DFT results

| compound | symmetry | system | method | remark | result | experiment |
|---|---|---|---|---|---|---|
| chalcopyrite copper aluminum selenide | I-42d | +1.5% [110] uniaxial strain | HSE06 hybrid DFT | - | length of lattice vector a 5.680 angstrom; length of lattice vector c 10.95 angstrom; volumetric mass density 4.674 g/cm^3; mean nearest-neighbour distance 2.414 angstrom; d_min(Se–first shell) 2.402 angstrom; d_max from Se to its first coordination shell 2.461 angstrom | unstrained CuAlSe2 (chalcopyrite, I-42d): a = 5.617, c = 10.92 Å (298 K), density = 4.7 g/cm³ |
| BeCd2O3 | Imm2 | under biaxial strain of -2.4% in the (001) plane | HSE06 hybrid DFT | - | length of lattice vector a 3.094 angstrom; cell parameter along the b axis 9.606 angstrom; length of lattice vector c 4.900 angstrom; volumetric mass density 6.428 g/cm^3; mean nearest-neighbour distance 1.822 angstrom; d_min(O–first shell) 1.611 angstrom | - |
| Zn3SSe2 | Cc | - | r2SCAN meta-GGA | - | length of lattice vector a 6.824 angstrom; cell parameter along the b axis 11.82 angstrom; length of lattice vector c 6.821 angstrom; volumetric mass density 4.942 g/cm^3; mean nearest-neighbour distance 2.376 angstrom; cell angle beta (conventional cell) 109.4 ° | - |
| Hg5S4Te | P3m1 | - | r2SCAN meta-GGA | - | length of lattice vector a 4.278 angstrom; length of lattice vector c 35.10 angstrom; volumetric mass density 7.515 g/cm^3; mean nearest-neighbour distance 2.592 angstrom | - |
| K3ClBr2 | P-3m1 | at 0.5 GPa | r2SCAN meta-GGA | - | length of lattice vector a 4.555 angstrom; length of lattice vector c 11.16 angstrom; volumetric mass density 2.587 g/cm^3; mean nearest-neighbour distance 3.205 angstrom | - |
| Ag2BrI3 | Pm | - | r2SCAN+D3(BJ) | - | length of lattice vector a 7.373 angstrom; cell parameter along the b axis 3.934 angstrom; length of lattice vector c 7.593 angstrom; volumetric mass density 5.759 g/cm^3; mean nearest-neighbour distance 2.732 angstrom; average distance between I and its 2 nearest neighbours 2.772 angstrom | - |
| RbKZn2P2 | P-3m1 | - | HSE06 hybrid DFT | - | length of lattice vector a 4.102 angstrom; length of lattice vector c 10.56 angstrom; volumetric mass density 3.424 g/cm^3; mean nearest-neighbour distance 2.760 angstrom | - |
| SnPt2S4Se2 | P3m1 | -3% [1-100] uniaxial strain | r2SCAN+D3(BJ) | - | length of lattice vector a 3.564 angstrom; length of lattice vector c 16.72 angstrom; volumetric mass density 7.050 g/cm^3; mean nearest-neighbour distance 2.457 angstrom; d_min(Se–first shell) 2.466 angstrom; d_max from Se to its first coordination shell 2.657 angstrom | - |
| CaNi2AgZn2 | P-3m1 | - | r2SCAN meta-GGA | - | length of lattice vector a 4.195 angstrom; length of lattice vector c 6.525 angstrom; volumetric mass density 6.615 g/cm^3; mean nearest-neighbour distance 2.587 angstrom | - |
| LuNi2B2C | I4/mmm | +1% uniaxial strain along [001] | r2SCAN meta-GGA | - | length of lattice vector a 3.428 angstrom; length of lattice vector c 10.68 angstrom; volumetric mass density 8.631 g/cm^3; mean nearest-neighbour distance 1.843 angstrom; d_min(Lu–first shell) 2.424 angstrom; d_max from Lu to its first coordination shell 2.424 angstrom | unstrained LuNi2B2C (I4/mmm): a = 3.464, c = 10.631 Å (diffraction) |
| 2H-copper aluminum dioxide | - | - | r2SCAN meta-GGA | - | length of lattice vector a 2.843 angstrom; length of lattice vector c 11.32 angstrom; volumetric mass density 5.138 g/cm^3; mean nearest-neighbour distance 1.875 angstrom; d_min(Cu–first shell) 1.866 angstrom; d_max from Cu to its first coordination shell 1.866 angstrom | a = 2.863, c = 11.314 Å; CuAlO2 (rhombohedral, R-3m): density = 5.104 g/cm³ (X-ray) |
| Cs4AuHCl2 | P2/m | +0.5% [010] uniaxial strain | HSE06 hybrid DFT | - | length of lattice vector a 8.628 angstrom; cell parameter along the b axis 4.993 angstrom; length of lattice vector c 8.622 angstrom; volumetric mass density 3.795 g/cm^3; mean nearest-neighbour distance 3.484 angstrom; d_min(Au–first shell) 3.580 angstrom | - |
| Y2Ir2In | Immm | - | r2SCAN meta-GGA | - | length of lattice vector a 4.380 angstrom; cell parameter along the b axis 5.893 angstrom; length of lattice vector c 8.320 angstrom; volumetric mass density 10.47 g/cm^3; mean nearest-neighbour distance 2.764 angstrom; d_min(Ir–first shell) 2.568 angstrom | - |
| TaN (tantalum(III) nitride) | I41md | under biaxial strain of +2.4% in the (001) plane | r2SCAN meta-GGA | - | length of lattice vector a 2.976 angstrom; length of lattice vector c 10.15 angstrom; volumetric mass density 14.41 g/cm^3; mean nearest-neighbour distance 2.261 angstrom; d_min(Ta–first shell) 2.261 angstrom; d_max from Ta to its first coordination shell 2.266 angstrom | unstrained TaN (ε, hexagonal, P-62m): density = 13800 kg/m³, or 13.8 g/cm³ |
| Li2AlIrO4 | P2/m | under biaxial strain of -2% in the (100) plane | r2SCAN meta-GGA | - | length of lattice vector a 5.053 angstrom; cell parameter along the b axis 2.873 angstrom; length of lattice vector c 5.062 angstrom; volumetric mass density 7.108 g/cm^3; mean nearest-neighbour distance 1.975 angstrom; d_min(O–first shell) 1.879 angstrom | - |
| Cr2FeAl | Pmmm | - | DFT (PBEsol) | doubtful | length of lattice vector a 2.895 angstrom; cell parameter along the b axis 3.873 angstrom; length of lattice vector c 4.104 angstrom; volumetric mass density 6.742 g/cm^3; mean nearest-neighbour distance 2.418 angstrom; average distance between Cr and its 14 nearest neighbours 2.628 angstrom | - |
| Zr4Ta4SiGe3 | Amm2 | - | DFT (PBEsol) | - | length of lattice vector a 5.424 angstrom; cell parameter along the b axis 5.423 angstrom; length of lattice vector c 14.76 angstrom; volumetric mass density 10.21 g/cm^3; mean nearest-neighbour distance 2.747 angstrom | - |
| LaYCu2O2Te2 | P4mm | - | DFT (PBEsol) | - | length of lattice vector a 4.039 angstrom; length of lattice vector c 9.227 angstrom; volumetric mass density 7.084 g/cm^3; mean nearest-neighbour distance 2.452 angstrom | - |
| Be4Te3Se | Amm2 | under biaxial strain of +3% in the (010) plane | HSE06 hybrid DFT | - | length of lattice vector a 4.029 angstrom; cell parameter along the b axis 9.346 angstrom; length of lattice vector c 9.666 angstrom; volumetric mass density 4.542 g/cm^3; mean nearest-neighbour distance 2.370 angstrom; d_min(Be–first shell) 2.294 angstrom | - |
| In4PAs3 | C2/m | - | r2SCAN meta-GGA | - | length of lattice vector a 13.27 angstrom; cell parameter along the b axis 3.975 angstrom; length of lattice vector c 6.899 angstrom; volumetric mass density 6.625 g/cm^3; mean nearest-neighbour distance 2.783 angstrom; cell angle beta (conventional cell) 100.1 ° | - |
| FeCr2S4 (iron thiochromite) | C2/m | under biaxial strain of -0.8% in the (001) plane | r2SCAN meta-GGA | - | length of lattice vector a 11.57 angstrom; cell parameter along the b axis 3.142 angstrom; length of lattice vector c 5.703 angstrom; volumetric mass density 5.106 g/cm^3; mean nearest-neighbour distance 2.235 angstrom; d_min(S–first shell) 2.214 angstrom | FeCr2S4 (C2/m): a = 12.84, b = 3.44, c = 5.94 Å (X-ray diffraction, on the paper's own axes); unstrained FeCr2S4 (zolenskyite, C2/m): density = 4.09 g/cm³ |
| LaIn | Imma | - | r2SCAN meta-GGA | - | length of lattice vector a 4.312 angstrom; cell parameter along the b axis 5.121 angstrom; length of lattice vector c 10.99 angstrom; volumetric mass density 6.941 g/cm^3; mean nearest-neighbour distance 3.168 angstrom | - |
| NbCoNiAl | F-43m | -1% [111] uniaxial strain | r2SCAN meta-GGA | - | length of lattice vector a 5.952 angstrom; volumetric mass density 7.483 g/cm^3; mean nearest-neighbour distance 2.552 angstrom; d_min(Ni–first shell) 2.548 angstrom; d_max from Ni to its first coordination shell 2.587 angstrom; mean transverse normal strain 0.236 % | - |
| Nb2O2IBr3 | P1 | +2% uniaxial strain along [010] | r2SCAN+D3(BJ) | - | length of lattice vector a 3.879 angstrom; cell parameter along the b axis 7.317 angstrom; length of lattice vector c 7.323 angstrom; volumetric mass density 5.005 g/cm^3; mean nearest-neighbour distance 2.258 angstrom; d_min(O–first shell) 1.822 angstrom | - |
| Ta4AuC2P | P-6m2 | - | r2SCAN meta-GGA | - | length of lattice vector a 3.234 angstrom; length of lattice vector c 12.48 angstrom; volumetric mass density 14.33 g/cm^3; mean nearest-neighbour distance 2.320 angstrom | - |
| Ba3OS2 | P-3m1 | - | HSE06 hybrid DFT | - | length of lattice vector a 4.302 angstrom; length of lattice vector c 10.66 angstrom; volumetric mass density 4.781 g/cm^3; mean nearest-neighbour distance 3.017 angstrom; d_min(S–first shell) 3.143 angstrom; d_max from S to its first coordination shell 3.144 angstrom | - |
| Sc8Zr2ZnHg | I4/mmm | - | r2SCAN meta-GGA | - | length of lattice vector a 4.591 angstrom; length of lattice vector c 26.27 angstrom; volumetric mass density 4.848 g/cm^3; mean nearest-neighbour distance 3.079 angstrom | - |
| NaBC | P63/mmc | under biaxial strain of +3% in the (0001) plane | r2SCAN meta-GGA | - | length of lattice vector a 2.891 angstrom; length of lattice vector c 8.298 angstrom; volumetric mass density 2.533 g/cm^3; mean nearest-neighbour distance 2.000 angstrom; d_min(C–first shell) 1.669 angstrom; d_max from C to its first coordination shell 1.669 angstrom | - |
| chalcopyrite copper aluminium ditelluride | - | under biaxial strain of -2.4% in the (001) plane | HSE06 hybrid DFT | - | length of lattice vector a 5.924 angstrom; length of lattice vector c 12.33 angstrom; volumetric mass density 5.308 g/cm^3; mean nearest-neighbour distance 2.591 angstrom; d_min(Al–first shell) 2.619 angstrom; d_max from Al to its first coordination shell 2.619 angstrom | unstrained CuAlTe2 (chalcopyrite, I-42d): a = 5.976, c = 11.8 Å (298 K), density = 5.5 g/cm³ |
| cristobalite-like boron orthophosphate | - | external pressure of 12 GPa | r2SCAN meta-GGA | - | length of lattice vector a 4.027 angstrom; length of lattice vector c 6.666 angstrom; volumetric mass density 3.249 g/cm^3; mean nearest-neighbour distance 1.462 angstrom; d_min(O–first shell) 1.450 angstrom; d_max from O to its first coordination shell 1.520 angstrom | BPO4 (high-cristobalite type, I-4) at ambient pressure: a = 4.334 Å; BPO4 (tetragonal, I-4): density = 2.804 g/cm³ (X-ray density, grown by chemical transport) |
| Mg2Cd2S3Te | R3m | - | r2SCAN meta-GGA | - | length of lattice vector a 4.214 angstrom; length of lattice vector c 41.43 angstrom; volumetric mass density 3.887 g/cm^3; mean nearest-neighbour distance 2.536 angstrom | - |
| TiCoNiGa | I-4m2 | external pressure of 4 GPa | r2SCAN meta-GGA | - | length of lattice vector a 3.804 angstrom; length of lattice vector c 6.610 angstrom; volumetric mass density 8.166 g/cm^3; mean nearest-neighbour distance 2.520 angstrom; ⟨d_NN⟩ (Ni site, 12-fold coordination) 2.576 angstrom | - |